Simulation summary

compound, symmetry, system, theory, remark, result, expt.
rutile TiO2, P42/mnm, at 4.5 GPa, DFT (PBE), -, enthalpy relative to the Fd-3m phase -376.4 meV/atom, -
L12 Cu3Ag, -, -1% biaxial strain in the (001) plane, EAM (force field), -, mean atomic volume 13 A^3/atom, -
Pb4C3Ge, "P-4m2, No. 115", -, DFT (r2SCAN), -, mass density 8.918 g cm⁻³; average nearest-neighbour interatomic distance 2.380 Å; unit-cell parameter a 3.879 Å; cell length c 11.60 Å; avg. 1NN shell distance (Pb site) 2.337 Å, -
Pb2Nb2O7, Fd-3m, -2.4% biaxial strain in the (001) plane, PET-OMAD-S (machine-learned potential), -, mean atomic volume 14 A^3/atom, -
Zn3STe2, "C222, No. 21", -, AM05, -, directional harmonic mean hole mass ⟨1/m_h*⟩⁻¹ 0.236 m0, -
Ni2PClBr2, -, "freestanding sheet, -1.5% uniaxial strain in its plane, at right angles to a shortest lattice vector", DFT (PBEsol), -, unit-cell parameter a 3.451 Å; b lattice parameter 4.581 Å; average nearest-neighbour interatomic distance 2.318 Å; thickness t measured between outermost atomic centres 5.256 Å; shortest bond length from Br to its first coordination sphere 2.380 Å; d_max from Br to its first coordination shell 2.406 Å, -
Hf3V2N5, "Immm, No. 71", -, DFT (r2SCAN), -, mass density 10.84 g cm⁻³; average nearest-neighbour interatomic distance 2.199 Å; unit-cell parameter a 3.139 Å; b lattice parameter 4.418 Å; cell length c 15.63 Å; average nearest-neighbor distance at the 6-coordinate Hf site 2.212 Å, -
GeS, -, sheet, optB88-vdW, doubtful: it relaxed to a cell whose proportions differ from the given one's by over 8%, average two-dimensional elastic modulus E_2D 25.98 N/m, -
ordered Si0.5Ge0.5, "P63/mmc, No. 194", -, GFN1-xTB (tight binding), -, DOS near E_F (about ±0.2 eV) 0.488 states/eV per atom; average electron speed at the Fermi level 6.331 10⁵ m/s; energy difference ΔE with respect to the P3m1 phase 365.9 meV/atom, -
GaFeO3, "R32, No. 155", -, optB88-vdW, not the ground state, net magnetic moment μ 1.0 μB per atom, "GaFeO3 (orthorhombic Pc2_1n, Pna21): saturation moment per atom 0.09 μB (ceramic, 5 K, vibrating sample magnetometry)"
lutetium sesquioxide, "R-3c, No. 167", -, DFT (r2SCAN), -, directional harmonic mean hole mass ⟨1/m_h*⟩⁻¹ 1.425 m0, -
CuAgIn5Sn, "P4mm, No. 99", -, SevenNet-0 (machine-learned potential), -, mean atomic volume 24 A^3/atom, -
dipalladium silicide, "P63/mmc, No. 194", -, SCAN, -, DOS near E_F (about ±0.2 eV) 0.426 states/eV per atom, -
InGaSe2, P63mc, "-1.5% biaxial strain in the (0001) plane, other dimensions held", PET-OMat-S+D3(BJ) (machine-learned potential), -, elastic strain energy 3.784 meV/atom; average in-plane stress (σ_xx + σ_yy)/2 (tensile > 0) -1.538 GPa, -
ordered Sn0.5Ge0.25Si0.25, "P-4m2, No. 115", "+1% biaxial strain in the (001) plane, other dimensions held", DFT (PBEsol), -, lowest zone-center optical phonon frequency (negative if imaginary) 57.37 cm-1, -
SnReSe2Te2, "Pm, No. 6", -, r²SCAN+rVV10, -, formation energy from the elements -0.1 eV atom⁻¹, -